Computed values

Q: What does G0W0 with spin-orbit coupling give for Hg(IO3)2 [P21]?
A: The theoretical bandgap energy is 4.40 eV.

Q: What does r2SCAN give for CdCrS2 [#24]?
A: The theoretical bandgap energy is 0.25 eV.

Q: What does HSE06 give for CaB3C4N [#38]?
A: The theoretical bandgap energy is 1.03 eV.

Q: What does GW (G₀W₀@r²SCAN) give for magnesium arsenide [#60] (start: r²SCAN)?
A: The theoretical bandgap energy is 1.96 eV.
Experiment gives Mg3As2 (cubic, Ia-3) a band gap of 2.6 eV.

Q: What does HSE06 give for WMo3Te6Se2 [P-6m2]?
A: The theoretical bandgap energy is 0.76 eV.

Task: estimate the GW (G₀W₀@r²SCAN) result for rhombohedral cesium germanium tribromide [#160] (start: r²SCAN).
Answer: theoretical bandgap energy 2.76 eV

Task: estimate the an optimally tuned hybrid with spin-orbit coupling result for Ba2BiNbO6 [#148].
Answer: theoretical bandgap energy 3.03 eV
When Ba2BiNbO6 (double perovskite, R-3) is measured, the band gap is 2.8 eV (film, 300 K, UV-vis-NIR absorption).

Q: What does HSE06 give for BaGa2Po4 [#97]?
A: The theoretical bandgap energy is 0.37 eV.

Task: estimate the TASK result for LiZnAuBr4 [#7].
Answer: theoretical bandgap energy 3.69 eV

Q: What does HSE06 give for PbB2O3F2 [#157]?
A: The theoretical bandgap energy is 6.81 eV.

Q: What does HSE06 give for SrAl2P2 [#194]?
A: The theoretical bandgap energy is 0.68 eV.

Task: estimate the HSE06 result for CuInGeSe4 [I-4].
Answer: theoretical bandgap energy 1.62 eV
Measurements on CuInGeSe4 (tetragonal) find a band gap of 1.26 eV.

Q: What does r2SCAN give for sodium antimonite [#15]?
A: The theoretical bandgap energy is 1.79 eV.

Task: estimate the r²SCAN+rVV10 result for TiVSnC [#164].
Answer: theoretical bandgap energy 0.00 eV

Task: estimate the r2SCAN result for Mg2AuAl3 [#166].
Answer: theoretical bandgap energy 0.00 eV

Q: What does HSE06 give for K2Dy4Cu4S9 [#12] (remark: 4f levels left out)?
A: The theoretical bandgap energy is 1.78 eV.

Task: estimate the r2SCAN result for Be7Al2S10 [#5].
Answer: theoretical bandgap energy 2.55 eV

Q: What does HSE06 give for Sr3Mn4Hg2P6 [#12]?
A: The theoretical bandgap energy is 0.79 eV.

Q: What does HSE06 give for KNaSn2Br6 [R3]?
A: The theoretical bandgap energy is 2.47 eV.

Task: estimate the HSE06 result for CaBe2As2 [#164].
Answer: theoretical bandgap energy 1.25 eV

Task: estimate the HSE06 result for LaAgO2 [#141].
Answer: theoretical bandgap energy 1.52 eV

Task: estimate the G0W0 with spin-orbit coupling result for CaGa2SbH2 [#1].
Answer: theoretical bandgap energy 1.12 eV

Task: estimate the HSE06 result for NaHfReH6 [F-43m].
Answer: theoretical bandgap energy 3.28 eV

Q: What does HSE06 give for KHCl2 [#140]?
A: The theoretical bandgap energy is 7.01 eV.